| compound | space group | case | method | volume per atom [Å³/atom] | measured |
|---|---|---|---|---|---|
| Lu2ScAlO6 | P-6m2 | - | PBE | 12.5 | - |
| cubic perovskite strontium cobaltate | Pm-3m, #221 | (001) in-plane biaxial strain of -2% | PBEsol | 10.6 | unstrained SrCoO3 (Pm-3m): volume = 11.23 Å³/atom (diffraction) |
| GeSi2N4 | P21/m, #11 | (001) in-plane biaxial strain of -3.6% | PBEsol | 10.7 | - |
| intermetallic Ta3W2Ru5 | P2/m, #10 | - | PBE | 15.6 | - |
| Mg2SnSiAs4 | I-4 | - | rev-vdW-DF2 | 26.4 | - |
| 10H-SiC | P3m1 | - | GFN1-xTB (tight binding) | 11.3 | volume = 10.34 Å³/atom (diffraction) |
| platinum nickel silicide (Pt5Ni3Si8) | Pm, #6 | external pressure of 4.5 GPa | PBEsol | 13.5 | - |
| ZrO2 | P42/nmc | +1.2% biaxial strain in the (001) plane | PET-OMAD-S (machine-learned potential) | 11.3 | unstrained ZrO2 (P42/nmc): volume = 11.16 Å³/atom (diffraction) |
| hafnium zirconium titanium oxide (HfZrTi2O8) | C2/m, #12 | - | r2SCAN | 10.3 | - |
| zinc antimonide (Zn2Sb) | P4/nmm, #129 | - | MACE-MPA-0 (machine-learned potential) | 21.5 | - |
| Ta2WCN2 | Amm2 | - | rev-vdW-DF2 | 11.3 | - |
| Mg2Cd2HgS5 | P3m1 | - | PET-OMat-S (machine-learned potential) | 25.1 | - |